When nitronium nitrate (N2O5) [P63/mmc] is calculated with HSE06+D3, the calculated minimum direct band gap is 3.065 eV.
When 4H-SnS₂ (-2% uniaxial strain along [11-20]) is calculated with DD-r2SCANH, the calculated minimum direct band gap is 2.808 eV and the median of the optical transition energies is 6.942 eV. When unstrained SnS2 (CdI2 type, P-3m1) is measured, the smallest direct gap is 2.88 eV (single crystal, forbidden direct transitions, optical absorption).
When CsLaS₂ [R3̄m, rhombohedral] (+1.6% biaxial strain in the (11-20) plane) is calculated with TASK, the calculated minimum direct band gap is 4.140 eV.
We ran DD-RSH-CAM on KHCl₂ [P2₁/m, monoclinic] and found that its calculated minimum direct band gap is 9.168 eV.
We ran HSE06 on Pb₄ZnSe₂Te₃ [I4mm, tetragonal] and found that its calculated minimum direct band gap is 0.941 eV.
When C8H12N4 [P-1] (+2.4% uniaxial strain along [001]) is calculated with HSE06+D3, the calculated minimum direct band gap is 4.939 eV.
We ran r2SCAN on SrMgTi2N4 [P4mm] and found that its calculated minimum direct band gap is 1.189 eV.
When As₄S₅ [P2₁/m, monoclinic] is calculated with HSE12s, the calculated minimum direct band gap is 2.941 eV.
We ran rVV10 on C18H10F3NO6S4 [P-1] (at 3 GPa) and found that its calculated minimum direct band gap is 0.896 eV.
We ran TASK on C₁₆F₈I₂ [P2₁/c, monoclinic] (at 8 GPa) and found that its calculated minimum direct band gap is 2.264 eV.
When SrBaO4 [C2/m] is calculated with HLE17, the calculated minimum direct band gap is 3.943 eV.
We ran PBEsol+D3(BJ) on Mg2Si [Fm-3m] (+0.8% uniaxial strain along [111]) and found that its calculated minimum direct band gap is 2.036 eV. Experimentally, unstrained Mg2Si (Fm-3m) has a smallest direct gap of 2.17 eV (roughly, at 77 K, by reflectivity).
We ran RS-DDH on ZrSn₂PtS₈ [P3m1, trigonal] and found that its calculated minimum direct band gap is 1.909 eV.
We ran PBEsol on Ba2ZnMoO6 [Fm-3m] and found that its calculated minimum direct band gap is 2.393 eV.
When MgGeO₃ [P4mm, tetragonal] is calculated with GW (G0W0 from PBE), the calculated minimum direct band gap is 4.738 eV. When MgGeO3 (Pbca) is measured, the optical gap is 5.68 eV (polycrystal, 295 K, diffuse reflectance).
We ran PBEsol+D3 on In₂PbS₅ [P1, triclinic] (on the lattice of In2SnS5) and found that its calculated minimum direct band gap is 0.939 eV.
When ordered Si₁.₅Ge₀.₅C₃ [Cm, monoclinic] is calculated with mTASK, the calculated minimum direct band gap is 1.549 eV.
We ran r2SCAN on CsPbBr3 [P4/mbm] and found that its calculated minimum direct band gap is 2.217 eV.
When ordered In₀.₅Ga₀.₅AlO₃ [Cm, monoclinic] is calculated with HSE06, the calculated minimum direct band gap is 4.268 eV.
We ran PBEsol on anticotunnite Li₂O (+1.5% uniaxial strain along [001]) and found that its calculated minimum direct band gap is 5.529 eV.
We ran HSE06+D3(BJ) on C₄₆H₂₆Br₆N₈O₁₂ [P1̄, triclinic] (at 3 GPa) and found that its calculated minimum direct band gap is 2.182 eV.
We ran PBEsol on Y3Ta2N5O2 [I4/mmm] (at 5 GPa) and found that its calculated minimum direct band gap is 0.310 eV.
When Sn₂GeSe₆ [P3̄m1, trigonal] is calculated with TPSS, the calculated minimum direct band gap is 0.470 eV.
When Cu₂SnTe₃ [Imm2, orthorhombic] is calculated with HSE12s (remark: doubtful), the calculated minimum direct band gap is 0.401 eV.
When RuIn₃ [P4₂/mnm, tetragonal] (+1.5% biaxial strain in the (110) plane) is calculated with HSE06, the calculated minimum direct band gap is 0.990 eV, the strain energy is 4.970 meV/atom and the mean biaxial stress (tension positive) is 2.646 GPa.
When Li₆TaBiO₈ [Fmm2, orthorhombic] (-2% uniaxial strain along [010]) is calculated with evGW0@r2SCAN, the calculated minimum direct band gap is 4.932 eV.
When SnSiGe2 [Pmc21] is calculated with sX-LDA (remark: doubtful: the gap is so narrow that the bands may be crossed or inverted), the calculated minimum direct band gap is 0.029 eV.
We ran HSE06 on Rb₂Ag₂HfSe₄ [C222, orthorhombic] (on the lattice of Rb2Ag2HfS4) and found that its calculated minimum direct band gap is 3.056 eV.
When zincblende MgSe is calculated with PBEsol, the calculated minimum direct band gap is 2.523 eV. Measurements on it find a band gap of 4.05 eV (zinc blende, 300 K).
We ran PBEsol on CdAlF₅ [Immm, orthorhombic] and found that its calculated minimum direct band gap is 4.761 eV.
We ran HSE06 on Ga₂Te₅ [I4/m, tetragonal] (+3% uniaxial strain along [100]) and found that its calculated minimum direct band gap is 1.780 eV. Experimentally, Ga2Te5 (I4/m) has a smallest direct gap of 1.36 eV (film, optical absorption corrected for scattering).
When C₂₂H₁₂S₄ [P1̄, triclinic] is calculated with vdW-DF2, the calculated minimum direct band gap is 1.722 eV.